{"compound": "magnesium metagermanate (MgGeO₃)", "space_group": "R3m, No. 160", "method": "r2SCAN+rVV10", "remark": "doubtful", "DOS near E_F (about ±0.2 eV) [states/eV per atom]": 0.059}
{"compound": "TaSbI", "space_group": "P3m1, No. 156", "method": "PBE+D3(BJ)", "DOS near E_F (about ±0.2 eV) [states/eV per atom]": 0.717, "mean carrier speed at the Fermi energy [10⁵ m/s]": 4.186}
{"compound": "Pd₃Fe", "space_group": "Pm3̄m, No. 221", "system": "on the lattice of Ni3Fe", "method": "AM05", "DOS near E_F (about ±0.2 eV) [states/eV per atom]": 1.000, "mean carrier speed at the Fermi energy [10⁵ m/s]": 3.051, "spin polarization near the Fermi level [%]": -52.78, "maximum site-projected spin moment [μ_B]": 2.705, "measured": "unstrained Pd3Fe (ordered AuCu3 type, Pm-3m): ordered moment = 2.73 μB (for Fe)"}
{"compound": "V₂HfTa₂C₅", "space_group": "Immm, No. 71", "system": "+1.6% biaxial strain in the (010) plane, other dimensions held", "method": "DFT (PBEsol)", "remark": "doubtful: the k-mesh, or the interpolation on it, may be too coarse", "DOS near E_F (about ±0.2 eV) [states/eV per atom]": 0.384}
{"compound": "RuNi", "space_group": "P4/mmm", "method": "WC", "DOS near E_F (about ±0.2 eV) [states/eV per atom]": 1.419, "mean carrier speed at the Fermi energy [10⁵ m/s]": 3.566}
{"compound": "CrMoN2", "space_group": "P-6m2", "system": "on the lattice of TiMoN2", "method": "rSCAN", "DOS near E_F (about ±0.2 eV) [states/eV per atom]": 0.507, "mean carrier speed at the Fermi energy [10⁵ m/s]": 2.713, "spin polarization near the Fermi level [%]": 48.46, "maximum site-projected spin moment [μ_B]": 3.161}
{"compound": "MnP-type FeP", "space_group": "Pnma", "system": "+3% biaxial strain in the (010) plane", "method": "DFT (PBEsol)", "remark": "doubtful", "DOS near E_F (about ±0.2 eV) [states/eV per atom]": 0.193}
{"compound": "Ta2Nb3N5", "space_group": "R-3m", "method": "MS2", "DOS near E_F (about ±0.2 eV) [states/eV per atom]": 0.433}
{"compound": "Ga₂Se₂Te", "space_group": "R3m, No. 160", "method": "PBE+D3(BJ)", "DOS near E_F (about ±0.2 eV) [states/eV per atom]": 0.286}
{"compound": "CoPtCu₆", "space_group": "P6̄m2, No. 187", "system": "-1.5% biaxial strain in the (0001) plane", "method": "DFT (PBE)", "DOS near E_F (about ±0.2 eV) [states/eV per atom]": 0.833, "spin polarization near the Fermi level [%]": -58.51, "maximum site-projected spin moment [μ_B]": 1.560, "E(ε) − E(0) [meV/atom]": 5.788, "avg. in-plane stress (+ = tension) [GPa]": -4.829}
{"compound": "TiTaSi4", "space_group": "F222", "system": "+2% biaxial strain in the (010) plane", "method": "MS2", "DOS near E_F (about ±0.2 eV) [states/eV per atom]": 0.265}
{"compound": "VHfS2Se2", "system": "sheet, +1% uniaxial strain along a shortest lattice vector", "method": "PW91", "DOS near E_F (about ±0.2 eV) [states/eV per atom]": 0.481, "spin polarization near the Fermi level [%]": 75.58, "maximum site-projected spin moment [μ_B]": 1.071}
{"compound": "beta-PtAl", "method": "DFT-LDA", "DOS near E_F (about ±0.2 eV) [states/eV per atom]": 0.331}
{"compound": "AgGaSSe", "system": "sheet", "method": "DFT (PBE)", "DOS near E_F (about ±0.2 eV) [states/eV per atom]": 0.686}
{"compound": "TaMoSe₃Te", "space_group": "P3m1, No. 156", "method": "PBE+D3(BJ)", "DOS near E_F (about ±0.2 eV) [states/eV per atom]": 0.460}
{"compound": "Co2NiPtCu4", "space_group": "P4mm", "method": "revTPSS", "DOS near E_F (about ±0.2 eV) [states/eV per atom]": 0.675, "spin polarization near the Fermi level [%]": -50.51, "maximum site-projected spin moment [μ_B]": 1.676}
{"compound": "Bi₂RuFeO₆", "space_group": "R3, No. 146", "method": "r2SCAN meta-GGA", "remark": "not the ground state", "DOS near E_F (about ±0.2 eV) [states/eV per atom]": 0.597, "spin polarization near the Fermi level [%]": 2.35, "maximum site-projected spin moment [μ_B]": 3.925}
{"compound": "Cd₃SeTe₂", "space_group": "C2, No. 5", "system": "+3% biaxial strain in the (001) plane, other dimensions held", "method": "DFT (PBEsol)", "DOS near E_F (about ±0.2 eV) [states/eV per atom]": 0.027, "avg. in-plane stress (+ = tension) [GPa]": 2.701}
{"compound": "AgCu₂AuSn₂", "space_group": "I4mm, No. 107", "method": "revPBE+D3(BJ)", "DOS near E_F (about ±0.2 eV) [states/eV per atom]": 0.337}
{"compound": "CeMg", "space_group": "Pm3̄m, No. 221", "system": "+2.4% uniaxial strain along [001], other dimensions held", "method": "DFT (PBEsol)", "remark": "doubtful", "DOS near E_F (about ±0.2 eV) [states/eV per atom]": 4.096}
{"compound": "CoNiGeSi", "space_group": "Pm, No. 6", "method": "DFT (PBEsol)", "DOS near E_F (about ±0.2 eV) [states/eV per atom]": 0.357}
{"compound": "Mo₂RuCo", "space_group": "P4/mmm, No. 123", "method": "DFT (PBE)", "DOS near E_F (about ±0.2 eV) [states/eV per atom]": 0.976, "mean carrier speed at the Fermi energy [10⁵ m/s]": 4.406}
{"compound": "Cu3GaO3", "space_group": "R32", "method": "MS2", "DOS near E_F (about ±0.2 eV) [states/eV per atom]": 0.743}
{"compound": "ScTe₃", "system": "2D sheet", "method": "DFT (PBEsol)", "DOS near E_F (about ±0.2 eV) [states/eV per atom]": 0.354}